According to r2SCAN, YHfTiRh3 [I4/mmm] has a theoretical density of 9.924 g/cm^3, a mean NN distance of 2.737 Å, a unit-cell parameter a of 4.475 Å, a unit-cell edge length c of 20.86 Å, an average distance d_avg from Hf to the 8 nearest atoms of 2.716 Å and an average distance d_avg from Ti to the 8 nearest atoms of 2.718 Å. According to PBEsol, the neutral silver vacancy in AgMnBr3 [C2/m] (periodic cell with 30 atoms) has an average outward movement of the atoms coordinating the defect site of -0.131 Å and a maximum host-atom displacement Δr_max of 1.430 Å. At the MACE-MPA-0 (machine-learned potential) level, the (1 1 0) facet of Fe4CoPt2Ni [P4mm] (9.4 Å thick layer) shows a γ_surf of 2.12 J m⁻². At the HSE06 level, a tin atom occupying a silicon lattice site (site 1 of 2) in GeSi2N4 [P21/m] (site fraction 1/8) shows a calculated largest spacing between adjacent energy levels near the Fermi level of 4.716 eV and a calculated HOMO-LUMO gap of 4.716 eV. At the PBEsol level, Ga5PAs3Sb [Imm2] shows a bulk modulus K of 68 GPa. According to GFN1-xTB (tight binding), the neutral sulfur vacancy (site 3 of 3) in NbW2S3Se3 [P3m1] (periodic cell with 36 atoms) (remark: doubtful: it relaxed to a cell whose proportions differ from the given one's by over 8%) has a density of electronic states g(E) within roughly 0.4 eV on either side of the Fermi level of 0.397 states/eV per atom. At the optB88-vdW level, a neutral zinc antisite on the hafnium site in MgZnHfO4 [Imma] (28 atoms per supercell, pure elements as reference) (remark: doubtful: it includes the strain energy of another functional's geometry) shows an E_form of 9.41 eV. At the WC level, W substituting for Ta (next to 2 Nb, 8 Ta and 4 V) in Ta3NbV [C2/m] (16.7% W) shows a density of electronic states g(E) within roughly 0.4 eV on either side of the Fermi level of 1.301 states/eV per atom. At the PBEsol level, a mercury atom occupying an aluminum lattice site in PdAl2 [Fm-3m] (site fraction 1/32) (remark: doubtful) shows a ΔE_sub of 1.11 eV. At the vdW-DF3-opt1 level, a gold atom occupying a silver lattice site in Sc4Ag2CuAl [R-3m] (site fraction 1/8) (remark: doubtful: it includes the strain energy of another functional's geometry) shows a ΔE_sub of -1.10 eV. According to PBEsol, Pt4NiAl4Co [Amm2] has a bulk modulus K of 207 GPa. According to r2SCAN+D3(BJ), a bismuth atom occupying a titanium lattice site in HfTiSe3Te [P21/m] (site fraction 1/4) has a ΔE_sub of 3.18 eV. According to rVV10, a 2D form of CaThI6 [C2/m] (layer count 3) has a cleavage energy of 0.27 J m⁻². At the HSE06 level, a neutral H interstitial in MgTa2N4 [Cmcm] (42-atom cell) shows a calculated largest spacing between adjacent energy levels near the Fermi level of 0.853 eV and a calculated HOMO-LUMO gap of 0.000 eV. At the r2SCAN+rVV10 level, neutral boron in an interstitial position in PdZrMoSe6 [Cm] (27 atoms per supercell, pure elements as reference) shows an E_form of 1.40 eV. At the GW (G0W0 from r2SCAN) level, Rb2CoI4 [P21/m] shows a calculated largest spacing between adjacent energy levels near the Fermi level of 3.728 eV and a calculated HOMO-LUMO gap of 3.728 eV. According to r2SCAN, the neutral iron vacancy in CsFe2S3 [C2/m] (24 atoms per supercell, pure elements as reference) (remark: doubtful: it includes the strain energy of another functional's geometry) has an E_form of 2.64 eV. According to HSE06, the (001) surface of SnNb2O6 [C2/c] (11.1 Å film) has a calculated energy gap of 3.25 eV. Experimentally, bulk SnNb2O6 (C2/c) has a band gap of 2.3 eV. At the HSE06 level, ZnHg5Te6 [P31m] (remark: doubtful: it includes the strain energy of another functional's geometry) shows a ΔH_mix relative to ZnTe (P63mc) and HgTe (P63mc) of 2.097 meV/atom. According to r2SCAN, W3Cr2 [P4/mmm] has a density of electronic states g(E) within roughly 0.2 eV on either side of the Fermi level of 0.497 states/eV per atom. At the r2SCAN+rVV10 level, the neutral oxygen vacancy in a sheet of CaO4Cl2 (28 atoms per supercell, pure elements as reference) shows an E_form of 0.34 eV. At the HSE06 level, the (1 1 0) facet of ScZr4N5 [I4/m] (10.1 Å thick layer) shows a workfunction of 2.23 eV. At the r2SCAN level, a cadmium atom occupying a gallium lattice site (site 6 of 6) in In2Ga6P7As [R3m] (site fraction 1/18) shows a unit-cell parameter a of 3.965 Å, a unit-cell edge length c of 77.86 Å, a mean distance between the dopant and its 4 nearest neighbours of 2.531 Å and a change in average atomic volume of 0.845 %. According to HISS+SOC, the (0 1 0) facet of TiNb2Mo3 [Amm2] (9.1 Å thick layer) has a workfunction of 4.79 eV. According to WC, a slab model of the (010) surface of ScHfAu4 (thickness ≈ 9 Å, indexed as {100} in the underlying tetragonal cell, Ag substituted for the outermost Au) has a workfunction of 3.48 eV. At the HSE03 level, Co2CuSn4 [R-3m] shows a density of electronic states g(E) within roughly 0.2 eV on either side of the Fermi level of 0.408 states/eV per atom. At the DSH level, an indium atom occupying a gallium lattice site in Ga2S2Te [I41md] (site fraction 1/12) shows a calculated largest spacing between adjacent energy levels near the Fermi level of 3.465 eV and a calculated HOMO-LUMO gap of 3.465 eV. According to PBEsol, a neutral mercury antisite on the europium site in EuHg [Pm-3m] (32-atom simulation cell, Hg-rich chemical potentials) has an E_form of -0.34 eV. According to r2SCAN, Se substituting for P in Zn3PBrI2 [Pm] (1 in 4) has a unit-cell parameter a of 6.866 Å, a cell length b of 4.135 Å, a unit-cell edge length c of 7.203 Å, a mean distance between the dopant and its 4 nearest neighbours of 2.482 Å and a change in average atomic volume of 2.286 %. At the r2SCAN level, a nitrogen atom occupying an oxygen lattice site (next to 1 Mn) in Sr4RuMnO8 [Cmmm] (site fraction 1/16) (remark: not the ground state; doubtful) shows a density of electronic states g(E) within roughly 0.4 eV on either side of the Fermi level of 0.145 states/eV per atom, a DOS spin polarization near EF of -24.15 %, a net magnetic moment of the simulation cell (spin only) of 11.66 μB and a maximum local spin moment of 2.748 μB. According to HSE06, CoPt4Ni4 [I4/mmm] has a magnetic moment per atom of 0.81 μ_B/atom. At the MACE-MPA-0 (machine-learned potential) level, TaNbCrRu [P4mm] shows a C44 of 70.06 GPa, a Voigt-Reuss-Hill Poisson ratio ν_VRH of 0.335, a longitudinal sound speed in the polycrystalline material of 5.701 km/s, a transverse wave speed cT in a polycrystalline solid of 2.843 km/s and a Debye temperature from elastic constants of 381.6 K.